Hf₃N₄ (I4₁/amd, no. 141), substitutional In on the Hf site (4-fold site), substituted fraction x = 1/12
functional: DFT (PBE)
remark: doubtful: it includes the strain energy of another functional's geometry
substitution energy: 5.39 eV

ScInN2 (P4/mmm), (110) surface, 4.5 Å film
functional: DFT-LDA
ionization energy: 4.08 eV

BeCd₄Se₂Te₃ (Cm, no. 8), (010) face, thickness t = 8.6 Å
functional: LAK
electron affinity: 3.64 eV

TiNbO₄ (I-4m2, no. 119)
functional: DFT (PBEsol)
net magnetic moment: 0.11 μB/atom

CsAg3S2 (C2/m)
functional: DFT-LDA
calculated band gap: 0.34 eV

wurtzite LiBr (P63mc), (10-10) surface, 14.3 Å film
functional: HSE06 hybrid DFT
electron affinity: 1.82 eV

AgPt₃Au₂ (C2, no. 5)
functional: optB86b-vdW
density of states within about 0.4 eV of the Fermi level: 0.803 states/eV per atom

ordered In₀.₂₅Ga₀.₇₅Se (Cm, no. 8)
functional: r2SCAN+D3(BJ)
mean electron effective mass: 0.14 m_e

ordered Sn₀.₅Ge₂.₅N₄ (Pm, no. 6), neutral Cu interstitial, 28-atom simulation cell, with respect to the elemental phases
functional: DFT (PBEsol)
formation energy: 2.08 eV

WNi (P4/mmm, no. 123), (110) face, thickness t = 5.6 Å
functional: r2SCAN meta-GGA
density of states within about 0.2 eV of the Fermi level: 1.019 states/eV per atom

PbCdSeTe (R3m)
functional: SevenNet-0 (machine-learned potential)
elastic constant C44: 18.71 GPa
Poisson's ratio (Hill average): 0.349
longitudinal speed of sound in a polycrystal: 2.921 km/s
transverse speed of sound in a polycrystal: 1.406 km/s
elastic Debye temperature: 153.0 K

GaP, (110) face, thickness t = 15.6 Å
functional: HSE06@PBE
ionization energy: 5.73 eV
measured: ionisation energy = 6.01 eV ((110) face)

Ta2Nb2AsP3 (Cm)
functional: r2SCAN meta-GGA
density of states within about 0.4 eV of the Fermi level: 0.183 states/eV per atom

Na₄ZnCdS₄ (I222, no. 23), (001) face, thickness t = 10.9 Å
functional: r2SCAN meta-GGA
calculated smallest direct gap: 2.776 eV

ordered Sn₀.₂₅Si₀.₇₅C (P3m1, no. 156), substitutional Sb on the Sn site, at a (0001) biaxial strain of -1.5% (ordered structure's axes), site fraction 1/4
functional: DFT (PBEsol)
lattice constant a: 3.147 Å
lattice constant c: 10.61 Å
mean distance from the doped site to its 4 nearest neighbours: 2.084 Å
change in volume per atom: 0.250 %

RuIn3 (P42/mnm), (001) surface, 7.2 Å film
functional: DFT (PBEsol)
work function: 4.23 eV